Calculated properties

SnGe7 (P-43m), fixed SnSi7 cell
functional: PET-OMAD-S (machine-learned potential)
bulk modulus: 101 GPa

Al8As7Sb (Pm)
functional: PET-OMat-S (machine-learned potential)
bulk modulus: 66 GPa

HgMg2SeTe2 (I-4m2)
functional: PET-OMat-S (machine-learned potential)
bulk modulus: 37 GPa

hexagonal close-packed Ir
functional: MEAM (force field)
bulk modulus: 371 GPa
experiment: Ir (Fm-3m): bulk modulus 358 GPa (298 K)

rock-salt HfN (Fm-3m)
functional: DFT-r2SCAN
bulk modulus: 292 GPa
experiment: bulk modulus 306 GPa (rock salt, from single-crystal elastic constants)

CdInAlO4 (R3m)
functional: DFT-PBEsol
bulk modulus: 161 GPa

Pt3Ni3Ge2Si (Pm)
functional: PET-OMat-S (machine-learned potential)
bulk modulus: 174 GPa

Mg2WB6 (P6/mmm)
functional: PET-OMat-S (machine-learned potential)
bulk modulus: 193 GPa

SnGe (P63mc)
functional: DFT (LDA)
bulk modulus: 57 GPa

KYCo2O6 (P4/mmm)
functional: MACE-MPA-0 (machine-learned potential)
bulk modulus: 142 GPa

InVC2 (P63mc)
functional: PET-OMat-S+D3(BJ) (machine-learned potential)
bulk modulus: 151 GPa

TiMoN2 (P-6m2)
functional: PET-OMat-S (machine-learned potential)
bulk modulus: 292 GPa

simple cubic Sn, pressure: 0.5 GPa
functional: DFT-PBE
bulk modulus: 49 GPa
experiment: Sn (I41/amd) at ambient pressure: bulk modulus 52 GPa (commercial purity)

RbLiTaNbO6 (R3), fixed KLiTaNbO6 cell
functional: MACE-MPA-0 (machine-learned potential)
remark: doubtful
bulk modulus: 133 GPa

In2Al2SbAs3 (R3m)
functional: PET-OMAD-S (machine-learned potential)
bulk modulus: 54 GPa

AlVC2 (P3m1)
functional: PET-OMat-S (machine-learned potential)
bulk modulus: 171 GPa

Na2BiSbO6 (R3)
functional: MACE-MPA-0 (machine-learned potential)
bulk modulus: 69 GPa

SnSi4Ge5 (R3m)
functional: GFN1-xTB (tight binding)
bulk modulus: 72 GPa

TlPbI3 (Pm-3m)
functional: DFT (LDA)
bulk modulus: 22 GPa

TlCl (Fm-3m)
functional: DFT-r2SCAN
bulk modulus: 22 GPa
experiment: TlCl (Pm-3m): bulk modulus 23.6 GPa

rock-salt LaO (Fm-3m)
functional: DFT-PBEsol
bulk modulus: 141 GPa

fluorite-type LaH2
functional: DFT-PBEsol
bulk modulus: 67 GPa
experiment: bulk modulus 66.7 GPa (at room temperature, by high-pressure x-ray diffraction)

Al2NP (P-4m2), fixed Ga2NP cell
functional: DFT (LDA)
bulk modulus: 107 GPa

K6NbPSe8 (R3)
functional: PET-MAD-S 1.6 (machine-learned potential)
bulk modulus: 17 GPa